Simulation summary

| Compound | Symmetry | System | Theory | Remark | Result | observed |
|---|---|---|---|---|---|---|
| TiV2NbO8 | Pmmm, No. 47 | pressurized to 20 GPa | r2SCAN | - | computed band gap 0.00 eV | - |
| TiCu | P-6m2, No. 187 | pressurized to 2.5 GPa | revPBE | - | density of states within about 0.2 eV of the Fermi level 1.218 states/eV per atom; mean Fermi velocity 2.652 10⁵ m/s | - |
| KAlSTe | Pmm2, No. 25 | - | TPSS | - | computed smallest direct gap 0.728 eV | - |
| LiSbTi2S6 | R3, No. 146 | - | PBE | doubtful | hole mass (harmonic mean over directions) 1.405 m_e | - |
| double perovskite MgBa2TeO6 | - | cell parameters taken from MgPb2TeO6 | PBEsol | - | computed band gap 2.50 eV | - |
| FeCo2Ni | P4/mmm, No. 123 | cell parameters taken from FePt2Ni | r2SCAN | doubtful | mean Fermi velocity 3.056 10⁵ m/s | - |
| HfNb2MoSi4 | Pmmm, No. 47 | pressurized to 10 GPa | PBEsol | - | volume 14.7 Å³ per atom | - |
| Sr2MnTeO6 | C2/m, No. 12 | - | PBEsol | doubtful | mean distance from the Mn site to its 6 nearest neighbours 2.111 Å | - |
| cubic GeTe | Fm-3m | - | r2SCAN | doubtful: the gap is so narrow that the bands may be crossed or inverted | computed band gap 0.12 eV | GeTe (amorphous): optical gap = 0.7 eV (298 K, Tauc extrapolation, optical absorption) |
| rock-salt HfN | Fm-3m, No. 225 | +3% isotropic strain within the (001) plane | SCAN | - | volume 11.9 Å³ per atom | unstrained HfN (Fm-3m): volume = 11.53 Å³/atom (diffraction) |
| HfZrSnS6 | - | sheet, +1.2% biaxial strain in its plane | PBE | - | energy relative to the unstrained cell 2.709 meV/atom; mean in-plane stress, positive in tension 0.957 N/m | - |
| Ti2GaSeS2 | C2 | +2.4% uniaxial strain along [010] | PBEsol | - | longest distance from Ga to its first shell of neighbours 2.692 Å; mean transverse strain -0.623 % | - |